DFT results

| crystal | space group | system | method | result | experiment |
|---|---|---|---|---|---|
| In3GaAl4Sb3As5 | #6 | - | MACE-MPA-0 (machine-learned potential) | Hill-averaged shear modulus GH 24.78 GPa; aggregate Young's modulus Y (VRH) 64.45 GPa; largest normal-mode wavenumber at the simulation cell's Brillouin-zone center 330.6 cm⁻¹; mixing energy relative to In3GaAl4Sb8 and In3GaAl4As8 in the Pm structure 17.33 meV per atom; Poisson's ratio from the Hill-averaged bulk and shear moduli 0.301; calculated Vickers hardness (empirical relation) 3.741 GPa | - |
| RuPtGa2 | P4/mmm | - | r²SCAN | N(E) within ~0.4 eV of EF 0.289 states/eV per atom | - |
| PtAg7 | #225 | neutral Ag vacancy (next to 10 Ag and 2 Pt), 32-atom host supercell, Pt-rich regime | r²SCAN | formation enthalpy 0.97 eV | - |
| Al2B2PSb2As | #8 | - | r²SCAN | volume per atom 20.0 Å³/atom | - |
| Rb2CdSnCl6 | #148 | (10-10) surface plane, 6.6-Å-thick slab | r²SCAN+rVV10 | surface energy 0.25 J/m^2 | - |
| K2RuF2Cl4 | C2/m | Ca substituting for K, 1 in 8 | GGA-PBEsol | mean nearest-neighbor distance dNN of the dopant site 2.274 angstrom; volume change per atom 7.256 % | - |
| Li2CaZrAs4 | #99 | - | PET-OMAD-S (machine-learned potential) | ΔEf -0.84 eV/atom | - |
| U2SbN2 | #139 | - | r²SCAN | volume per atom 18.7 Å³/atom | volume 18.70 Å³/atom (diffraction) |